Calculated properties

r2SCAN gives Mg2SiGeO6 (space group P1) (+1.5% uniaxial strain along [001]) an average volume per atom of 10.6 Å^3/atom.
PBEsol predicts that ZnIn2SiO4 (space group C2/m) (+1.5% biaxial strain in the (001) plane) has an average volume per atom of 12.3 Å^3/atom.
EAM (force field) predicts that Al3Ti2 (space group I4/mmm) (remark: doubtful: it relaxed to a cell whose proportions differ from the given one's by over 8%) has an average volume per atom of 17.3 Å^3/atom.
r2SCAN gives Li2GeF6 (space group P321) an average volume per atom of 10.3 Å^3/atom. When it is measured, the volume is 10.48 Å³/atom (diffraction).
PBEsol predicts that Ta3Cu (space group Cmmm) (at 8 GPa) has an average volume per atom of 15.6 Å^3/atom.
CHGNet 0.3.0 (machine-learned potential) gives MnPtAg2 (space group P4/mmm) (at 2.5 GPa) an average volume per atom of 16.0 Å^3/atom.
r2SCAN gives ReFeCoGe (space group F-43m) an average volume per atom of 12.5 Å^3/atom.
vdW-DF3-opt2 predicts that Ti3TaSiC2 (space group Cmcm) has an average volume per atom of 12.8 Å^3/atom.
r2SCAN+SOC gives La2Au3Al4Ge (space group P-4m2) an average volume per atom of 20.6 Å^3/atom.
LDA predicts that trigonal BaSi2 (space group P-3m1) has an average volume per atom of 24.0 Å^3/atom. When it is measured, the volume is 25.20 Å³/atom (diffraction).
PBEsol predicts that NiPd4Ru4 (space group I4/mmm) has an average volume per atom of 13.6 Å^3/atom.
r2SCAN+D3(BJ) gives VSCl (space group C2/m) (-0.8% uniaxial strain along [010]) an average volume per atom of 18.1 Å^3/atom.
GFN1-xTB (tight binding) gives Pb3CdSe2Te2 (space group R-3m) an average volume per atom of 27.7 Å^3/atom.
OFR2 gives GaMgPt4Y2 (space group P-3m1) an average volume per atom of 18.6 Å^3/atom.
r2SCAN gives chalcopyrite BeSiN2 (space group I-42d) an average volume per atom of 8.3 Å^3/atom. Experiment gives BeSiN2 (Pna21) a volume of 8.36 Å³/atom (diffraction).
SevenNet-l3i5+D3(BJ) (machine-learned potential) predicts that PtS2 (space group R-3m) (remark: doubtful: it relaxed to a cell whose proportions differ from the given one's by over 8%) has an average volume per atom of 20.8 Å^3/atom. Experiment gives PtS2 (P-3m1) a volume of 18.26 Å³/atom (diffraction).
r2SCAN gives Ni3Rh4 (space group Cm) (at 5 GPa) an average volume per atom of 12.4 Å^3/atom.
r2SCAN+D3(BJ) predicts that C8H6I4 (space group P-1) (at 4.5 GPa) has an average volume per atom of 13.7 Å^3/atom.
MACE-MPA-0 (machine-learned potential) gives WHfCSi (space group R3m) an average volume per atom of 14.0 Å^3/atom.
r2SCAN predicts that Cu4Ru3Co (space group P4mm) has an average volume per atom of 12.3 Å^3/atom.
WC gives Hg2Cd2SSe3 (space group P3m1) an average volume per atom of 27.7 Å^3/atom.
GAM predicts that BiLuLa3Sb3 (space group Amm2) has an average volume per atom of 35.5 Å^3/atom.
rVV10 predicts that C3H3BrN2O3 (space group P21/m) (-0.5% biaxial strain in the (001) plane) has an average volume per atom of 11.6 Å^3/atom.
GFN1-xTB (tight binding) predicts that Ga6PAs5 (space group R3) has an average volume per atom of 23.7 Å^3/atom.
rev-vdW-DF2 predicts that WNbTa2Se8 (space group Pmm2) (+1.5% biaxial strain in the (010) plane) has an average volume per atom of 22.3 Å^3/atom.
PBEsol gives CaPt2ZnSn (space group P4/nmm) an average volume per atom of 19.7 Å^3/atom.
PET-OMat-S (machine-learned potential) gives CuAu3 (space group P21/m) an average volume per atom of 16.5 Å^3/atom. Experiment gives CuAu3 (Pm-3m) a volume of 17.07 Å³/atom (diffraction).
r2SCAN gives HfAg2Se3 (space group C2/m) an average volume per atom of 23.8 Å^3/atom.
rev-vdW-DF2 predicts that NbWS4 (space group P-6m2) has an average volume per atom of 18.6 Å^3/atom.
PBEsol predicts that Al5FeHf (space group P4/mmm) (at 10 GPa) has an average volume per atom of 14.7 Å^3/atom.
PBEsol predicts that FeWB2 (space group Pnma) (-1% uniaxial strain along [001]) has an average volume per atom of 9.0 Å^3/atom.
r2SCAN+D3(BJ) predicts that CSe2 (space group P42/mnm) has an average volume per atom of 30.7 Å^3/atom.